Computed values

| Compound | Symmetry | System | Theory | Result | lab value |
|---|---|---|---|---|---|
| dinickel germanide (Ni<sub>2</sub>Ge) | P-62m, No. 189 | +1% biaxial strain in the (0001) plane | PBEsol | volume 11.6 Å³/atom | - |
| LuAuOS | Cmme, No. 67 | - | PBEsol | density 10.50 g/cm³; mean distance to the nearest neighbour 2.298 Å; lattice constant a 5.458 Å; lattice constant b 5.464 Å; lattice constant c 8.908 Å; mean distance from the Lu site to its 4 nearest neighbours 2.208 Å | - |
| InGa<sub>2</sub>AlAs<sub>4</sub> | I-4, No. 82 | on the lattice of InGa2AlP4 | HSE06 | mean distance to the nearest neighbour 2.389 Å; mean distance from the As site to its 4 nearest neighbours 2.413 Å | - |
| HfPdNiGa | F-43m, No. 216 | - | r2SCAN | density of states within about 0.2 eV of the Fermi level 0.598 states/eV per atom; mean Fermi velocity 4.171 10⁵ m/s | - |
| Ta<sub>2</sub>CN | P-3m1, No. 164 | - | rSCAN | volume 10.9 Å³/atom | - |
| Pb<sub>2</sub>Hf<sub>7</sub>O<sub>16</sub> | R-3, No. 148 | +3.6% shear strain between [1-100] and [0001] | r2SCAN | calculated band gap 3.74 eV | - |
| δ-Pd<sub>2</sub>Al<sub>3</sub> | - | - | r2SCAN | lattice constant a 4.218 Å; lattice constant c 5.158 Å; density 6.138 g/cm³; mean distance to the nearest neighbour 2.530 Å; shortest distance from Al to its first shell of neighbours 2.521 Å; longest distance from Al to its first shell of neighbours 3.045 Å | a = 4.227, c = 5.167 Å, density 6.132 g/cm³ (X-ray) |
| CAuClSe | Cmcm, No. 63 | -0.5% biaxial strain in the (010) plane | rVV10 | hole mass (harmonic mean over directions) 1.055 m_e; energy relative to the unstrained cell 0.085 meV/atom; mean in-plane stress, positive in tension -0.097 GPa | - |
| CaLa<sub>3</sub>Rh<sub>2</sub>Si<sub>2</sub> | P1, No. 1 | - | r2SCAN | density of states within about 0.4 eV of the Fermi level 0.652 states/eV per atom | - |
| Mg<sub>4</sub>MnSe<sub>4</sub>Te | I-4, No. 82 | - | r2SCAN | elastic Debye temperature 235.3 K | - |
| NaH<sub>6</sub>PO<sub>6</sub> | P2<sub>1</sub>2<sub>1</sub>2<sub>1</sub>, No. 19 | at 7.5 GPa | PBEsol | static permittivity 7.2 | - |
| RuNiSi | P4/nmm, No. 129 | on the lattice of PtNiSi | TPSS | density of states within about 0.2 eV of the Fermi level 0.979 states/eV per atom; spin polarisation near the Fermi level -19.37 %; largest spin moment on one atom 0.877 μB | - |